Computed values

compound & symmetry & system & experiment & theory & remark & ionization potential [eV] \\
\hline
orthorhombic ZnSiN2 & Pna21 & (100) surface, 7.9 Å film & - & PBE+D3(BJ) & - & 5.56 \\
indium sulfide (In2S3) & R-3c & (0001) surface, film 11.9 angstroms in thickness & - & LDA & - & 6.90 \\
orthorhombic tridymite (SiO2) & C2221 & (110) surface, 4.4 Å film & SiO2 (amorphous): ionisation energy = 9.4 eV & revPBE+D3(BJ) & - & 8.27 \\
YAl3N4(11-20) surface & P3m1 & film 6.5 angstroms in thickness & - & PBEsol & - & 4.56 \\
hafnium oxide (HfO2) & - & neutral O vacancy in a sheet, 36 atoms per supercell & - & PBE & doubtful & 4.65 \\
wurtzite cadmium selenide(10-10) surface & P63mc & film 11.2 angstroms in thickness & CdSe (P63mc): ionisation energy = 6.65 eV & HSE06@PBE & - & 6.20 \\
Cd2SeTe(11-20) surface & P3m1 & film 4.5 angstroms in thickness & - & HSE06 & - & 6.27 \\
Cd2ZnCl6 & C2/m & sheet, 1-layer slab & - & LDA & - & 8.12 \\
cuprite cuprous oxide(111) surface & - & film 7.5 angstroms in thickness & ionisation energy = 5.78 eV ((111) face, 90 K, 6 eV laser photoemission) & PBE & - & 4.85 \\
CdZnSe2(11-20) surface & P3m1 & film 6.2 angstroms in thickness & - & PBEsol & - & 5.86 \\
InGaAsSb(100) surface & Pmm2 & film 19.7 angstroms in thickness & - & HSEsol & - & 5.00 \\
BN & F-43m & (110) surface, 16.6 Å film & - & PBE & - & 6.69 \\
InAlN2 & Pna21 & (010) surface, 10.0 Å film & - & r2SCAN & - & 5.73 \\
strontium sulfide (SrS) & - & (110) film, ~8 Å thick, outermost Sr replaced by Ca & - & PBE & - & 4.64 \\
SnGe3(10-10) surface & P-3m1 & 7.2-Å-thick slab passivated with hydrogen & - & LDA & - & 4.18 \\
Y2Ni2BiSb(11-20) surface & R3m & film 9.1 angstroms in thickness & - & r2SCAN & - & 3.58 \\
GeSb2Se2Te2 & R3m & sheet, 1 layer & - & LDA & doubtful & 4.62 \\
GeSn2N4 & P21/m & (010) surface, 8.3 Å film & - & HSE06 & - & 6.35 \\
CrAsBr & P3m1 & sheet, thickness of 2 layers & - & rev-vdW-DF2 & doubtful & 5.16 \\
CsGeBr2Cl(010) surface & Cm & film 12.0 angstroms in thickness & - & BLYP & - & 5.68 \\
AlB2P3 & P3m1 & (11-20) surface, 6.8 Å film & - & PBE & - & 5.39 \\
Cs2TiCl3Br3 & R3m & (11-20) surface, 7.4 Å film & - & HSE06 & - & 7.29 \\
germanium (Ge) & - & (111) surface, 13.1-Å-thick slab passivated with hydrogen & - & PBEsol & - & 4.40 \\
hafnium titanate (HfTiO4) & P2/c & (001) surface, film 5.0 angstroms in thickness & - & PBEsol & - & 6.07 \\